DFT results

Within HSE06@PBE, α-PbO2-type tin(IV) oxide in Pbcn is found to have a calculated electronic band gap of 3.03 eV. In the lab, SnO2 (Pbcn) shows a band gap of 3.74 eV (film, optical transmission). Within optB88-vdW, Al6 Ta1 Ti1 in C2/m (+1% biaxial strain parallel to (001)) is found to have a DOS within ~0.2 eV of E_F of 0.308 states/eV per atom.